| formula | space group | method | Y spin moment [μB] | Fe spin moment [μB] | measured |
|---|---|---|---|---|---|
| C15 Fe2Y | - | r²SCAN+D4 | 0.56 | 2.57 | ordered moment 1.77 μB (cubic, for Fe, from net magnetization and neutron Y moment) |
| Fe3Y | R-3m | vdW-DF2 | 0.33 | 2.31 | ordered moment 1.77 μB (polycrystal, for Fe, 2 K, mean over Fe sites) |